First-principles data

Q: What does hybrid DFT (HSE06) give for CsRbSrSe2O8 (space group R3m)?
A: The computed smallest direct gap is 6.079 eV.

Q: What does HSE12 give for hexagonal diamond elemental silicon (space group P6₃/mmc, hexagonal) (remark: without LO-TO splitting)?
A: The top optical phonon is 531 cm⁻¹.
Measurements on it find a highest zone-centre phonon of 516 cm⁻¹ (4-layer polytype, powder, Raman at room temperature).